Simulation summary

| crystal | symmetry | system | functional | result | observed |
|---|---|---|---|---|---|
| Pb4Se2SnTe3 | R-3m, no. 166 | under biaxial strain of +1.5% in the (0001) plane | HSE | calculated band gap 0.58 eV | - |
| indium antimonide | - | under biaxial strain of +1.6% in the (110) plane | TPSS | average volume per atom 36.7 Å3/atom | unstrained InSb (F-43m): volume 33.98 Å³/atom (diffraction) |
| Co2MnPt9 | P4/mmm, no. 123 | - | LDA+SOC | DOS near E_F (about ±0.4 eV) 1.262 states/eV per atom; maximum site-projected spin moment 3.449 Bohr magnetons; highest atom-resolved orbital moment m_L in absolute value 0.055 Bohr magnetons | - |
| MnV4 | I4/m, no. 87 | - | HISS | average volume per atom 12.3 Å3/atom | - |